First-principles data

## Fe5Mn [P-3m1, #164], under biaxial strain of -1.5% in the (0001) plane
r²SCAN results
electronic density of states near the Fermi level (within about 0.2 eV): 0.514 states/eV per atom
electron spin polarization in an energy window around EF: 22.86 %
highest spin magnetic moment among all atomic sites: 2.383 μB

## CHfSiW [R3m, #160], under biaxial strain of -1% in the (0001) plane
rSCAN results
electronic density of states near the Fermi level (within about 0.2 eV): 0.445 states/eV per atom
Fermi velocity averaged over the Fermi surface: 4.121 10⁵ m/s

## Al3GaO6 [Cm, #8]
PBEsol results
calculated Eg: 3.57 eV
experiment: Al3GaO6 (alloy, R-3c): band gap = 7.88 eV (film, XPS energy-loss onset)

## Se2Te3Zn5 [R3m, #160]
PET-OMat-S (machine-learned potential) results
remark: without LO-TO splitting
highest optical phonon frequency at Γ: 218 cm⁻¹

## Al3As2P [Imm2, #44]
GFN1-xTB (tight binding) results
G_VRH: 31.76 GPa
Young's modulus (Voigt–Reuss–Hill average): 82.52 GPa
Poisson's ratio (Hill): 0.299
empirically estimated Vickers hardness: 4.796 GPa
polycrystalline longitudinal sound velocity: 5.734 km s⁻¹
transverse elastic wave velocity in the polycrystal: 3.070 km s⁻¹

## Co3Ni3PdZn [P4mm, #99], under biaxial strain of -1.5% in the (110) plane
PBEsol results
electronic density of states near the Fermi level (within about 0.2 eV): 1.214 states/eV per atom
electron spin polarization in an energy window around EF: -73.31 %
highest spin magnetic moment among all atomic sites: 1.730 μB
energy relative to the unstrained structure: 4.434 meV atom⁻¹
mean in-plane stress σ∥ (positive = tensile): -4.010 GPa

## half-Heusler PtSbSc
r²SCAN results
electron band mass: 1.11 mₑ

## ZrTiO4 [Pmn21]
PET-OMat-S+D3(BJ) (machine-learned potential) results
V/N: 19.1 Å^3/atom

## O6PbSr2Zr [P4/mmm, #123]
revPBE results
remark: doubtful: it includes the strain energy of another functional's geometry
E_form: -2.29 eV per atom

## ScInGaN3 [P3m1], -0.8% biaxial strain in the (10-10) plane
PBE results
remark: doubtful
harmonic average of the effective mass of holes over crystal directions: 0.683 mₑ

## Al2GaInN4 [P3m1, #156], uniaxial strain ∥ [0001]: +2%
PBE results
V/N: 12.3 Å^3/atom

## CrNNb [P4/nmm, #129], -1.5% (001) biaxial strain, out-of-plane dimension fixed
r²SCAN results
remark: without LO-TO splitting
highest optical phonon frequency at Γ: 616 cm⁻¹

## As2In7P5 [Imm2, #44], Imm2-type order, 48% pairs of dissimilar atoms
PBEsol results
E_form: -0.20 eV per atom

## BiGe2LiO6 [P4/mmm, #123], under 12 GPa pressure
PBE results
relative volume change: -5.848 %

## hexagonal Gd2O3
PBE results
magnetization M: 2.80 μB/atom

## AlGa2N3 [I-4m2, #119]
SevenNet-l3i5 (machine-learned potential) results
bulk elastic modulus: 178 GPa